SevenNet-l3i5 (machine-learned potential) run on ordered Zr0.5Ti0.5N [P4/mmm, no. 123], -0.5% biaxial strain in the (110) plane finished: volume per atom = 11 Å3/atom
GGA-PBEsol run on TlGaSb2 [P4/mmm] finished: density ρ = 8.486 g/cm³, mean distance to the closest neighbouring atom = 3.068 Å, cell parameter a = 3.792 Å, c-axis lattice parameter = 7.043 Å, avg. NN distance at the Sb site (13 neighbors) = 3.372 Å
GGA-PBE run on cubic PbTiO3 [Pm-3m], started as Pmmm (remark: doubtful: it includes the strain energy of another functional's geometry) finished: formation energy per atom = -2.2 eV per atom; vs expt.: PbTiO3 (P4mm): formation enthalpy -1191 kJ/mol (single crystal, 298 K, Knudsen effusion mass spectrometry with DSC heat capacities)
PET-MAD-S 1.6 (machine-learned potential) run on GaAlAsSb [Pmm2, no. 25] finished: volume per atom = 26 Å3/atom
GGA-PBEsol run on Ni3Sn4 [C2/m, no. 12], -3% biaxial strain in the (100) plane finished: distance from Ni to its farthest first-shell neighbor = 2.809 Å, perpendicular strain ε⊥ along the (100) normal = 3.338 %
HSE run on AuB3O6 [C2, no. 5], on the lattice of LaB3O6 finished: theoretical band gap Eg = 0.0 eV
GFN1-xTB (tight binding) run on Pb3Se2Te [P-3m1, no. 164], +1.5% biaxial strain in the (0001) plane, other dimensions held finished: lowest zone-center optical phonon frequency (negative if imaginary) = -72.38 cm⁻¹
LDA run on Sr2HfZrO6 [I4/m, no. 87] (remark: doubtful) finished: hole effective mass mh* harmonically averaged over directions = 0.819 m₀